Calculated properties

In<sub>4</sub>PAsSb<sub>2</sub> (R3m) / PET-OMAD-S (machine-learned potential) / bulk modulus: 48 GPa
InAgTe<sub>2</sub> (P-4m2) / PBEsol / bulk modulus: 45 GPa [observed: InAgTe2 (chalcopyrite, I-42d): bulk modulus 29.6 GPa]
PbZrCa<sub>2</sub>O<sub>6</sub> (P4/mmm) / SevenNet-l3i5 (machine-learned potential) / bulk modulus: 133 GPa
AlScLa<sub>2</sub>O<sub>6</sub> (Fm-3m) / MACE-MPA-0 (machine-learned potential) / bulk modulus: 179 GPa
TaNbN2 (Imm2), Imm2 order with 58% unlike pairs / PET-OMat-S (machine-learned potential) / bulk modulus: 332 GPa
Al4N3P (P-43m) / PBEsol / bulk modulus: 155 GPa
Hg<sub>2</sub>Cd<sub>4</sub>SeTe<sub>5</sub> (P3m1) / MACE-MPA-0 (machine-learned potential) / bulk modulus: 35 GPa
Sc<sub>5</sub>Lu<sub>3</sub>Se (P-62m) / PET-OMat-S (machine-learned potential) / bulk modulus: 52 GPa
AlZn<sub>2</sub>Mg<sub>6</sub>N (P4/mmm) / PET-OMat-S (machine-learned potential) / bulk modulus: 36 GPa
Ag / GFN1-xTB (tight binding) / bulk modulus: 113 GPa [observed: bulk modulus 100 GPa (fcc)]
Hf3Nb2Al3 (P63/mcm) / PET-OMAD-S (machine-learned potential) / bulk modulus: 119 GPa
In<sub>2</sub>SbI (P6<sub>3</sub>mc) / PBE+D3(BJ) / bulk modulus: 17 GPa
Ti3Si3N8 (P-6) / PET-OMAD-S+D3(BJ) (machine-learned potential) / bulk modulus: 177 GPa
SnSi3C4 (P-43m) / MACE-MPA-0 (machine-learned potential) / bulk modulus: 175 GPa
Ga<sub>4</sub>Te<sub>2</sub>SeS (P3m1) / PBE+D3(BJ) / bulk modulus: 30 GPa
In<sub>4</sub>CuPd (I422) / MACE-MPA-0 (machine-learned potential) / bulk modulus: 67 GPa
GeSi2 (P3m1) / CHGNet 0.3.0 (machine-learned potential) / bulk modulus: 62 GPa
Ga<sub>3</sub>PAsSb (P3m1) / PET-OMat-S (machine-learned potential) / bulk modulus: 55 GPa
As2SeTe2 (R3m) / PBE+D4 / bulk modulus: 51 GPa
Al<sub>3</sub>AgCo<sub>2</sub> (Cm) / SevenNet-0 (machine-learned potential) / bulk modulus: 136 GPa
In<sub>2</sub>BiYO<sub>6</sub> (P-3m1) / SevenNet-l3i5 (machine-learned potential) / bulk modulus: 131 GPa
YSc<sub>2</sub>N<sub>3</sub> (P-3m1) / PBEsol / bulk modulus: 192 GPa
Ga<sub>2</sub>In<sub>4</sub>PAs<sub>5</sub> (C2) / SevenNet-0 (machine-learned potential) / bulk modulus: 48 GPa
TaHf3Si3Ge (Pm) / PET-MAD-S 1.6 (machine-learned potential) / bulk modulus: 154 GPa
RuTeSe (Pmn2<sub>1</sub>) / PBEsol / bulk modulus: 133 GPa
HgS (F-43m), on the lattice of HgSe / Stillinger-Weber (force field) / bulk modulus: 46 GPa [observed: HgS (P3221): bulk modulus 19.4 GPa (powder, high-pressure X-ray diffraction to 20 GPa)]
Bi<sub>2</sub>Cd<sub>2</sub>O<sub>7</sub> (C2/m) / PBE / bulk modulus: 59 GPa
Cu2NF (P-4m2) / PET-MAD-S 1.6 (machine-learned potential) / bulk modulus: 114 GPa
AuCu3-type Pd<sub>3</sub>Mg / PBEsol / bulk modulus: 152 GPa
TiZrCa<sub>2</sub>O<sub>6</sub> (P4/mmm) / rigid-ion Morse (force field) / bulk modulus: 180 GPa
TaC (P6<sub>3</sub>/mmc) / PET-MAD-S 1.6 (machine-learned potential) / bulk modulus: 243 GPa [observed: TaC (Fm-3m): bulk modulus 330 GPa]
FeZnO<sub>2</sub> (P4/mmm) / MACE-MPA-0 (machine-learned potential) / bulk modulus: 153 GPa